formula	symmetry	case	experiment	theory	remark	result
IrTe2	C2/m	-	-	r2SCAN+rVV10	-	DOS near E_F (about ±0.2 eV) 0.169 states/eV per atom
19H-SiC	-	+2.25% equibiaxial strain in (11-20)	unstrained SiC (P3m1): volume = 10.34 Å³/atom (diffraction)	r2SCAN	-	volume 10.7 Å^3/atom
TaWCo6	P4/mmm	-3.6% uniaxial strain along [110]	-	LAK	doubtful	DOS near E_F (about ±0.2 eV) 0.345 states/eV per atom; spin polarization P close to the Fermi level -61.42 %; largest local spin magnetic moment μ_spin 1.054 Bohr magnetons
SnGe2SiO8	P2/m, #10	-1% equibiaxial strain in (001)	-	HSE06@PBE	-	computed min. direct gap 3.746 eV